Calculated properties

fcc technetium was studied in PBE, where its atomic volume equals 14 A^3/atom. Experiment gives Tc (P63/mmc) a volume of 14.30 Å³/atom (diffraction).

monoclinic SnCdSi2O6 [C2/c] was studied in MACE-MPA-0 (machine-learned potential), where its atomic volume equals 13 A^3/atom.

Ta3CN2 [Amm2] was studied in PET-MAD-S 1.6 (machine-learned potential), where its atomic volume equals 12 A^3/atom.

rhombohedral MoTa2N3 [R32] was studied in RPBE, where its atomic volume equals 11 A^3/atom.

Within SevenNet-l3i5 (machine-learned potential), trigonal GaAl5N6 [P31m] is found to have an atomic volume of 11 A^3/atom.

rutile-type silica was studied in SevenNet-0 (machine-learned potential), where its atomic volume equals 8 A^3/atom. Experimentally, it has a volume of 7.77 Å³/atom (300 K, diffraction).

Within PBE, CaF2 [Fm-3m] is found to have an atomic volume of 14 A^3/atom. As measured, it has a volume of 13.59 Å³/atom (298 K, diffraction).

Within SevenNet-0 (machine-learned potential), tetragonal PbCaB4C4 [I422] is found to have an atomic volume of 12 A^3/atom.

Ga2TeSe [R3m] was studied in PET-OMat-S+D3(BJ) (machine-learned potential), where its atomic volume equals 27 A^3/atom.

Within MACE-MPA-0 (machine-learned potential), tetragonal In2Zn [I4/mcm] is found to have an atomic volume of 23 A^3/atom.

tetragonal Ag2IBr [P4/mmm] was studied in PBEsol, where its atomic volume equals 25 A^3/atom.

Within SevenNet-0 (machine-learned potential), cubic Ag3SbO4 [P-43n] is found to have an atomic volume of 16 A^3/atom.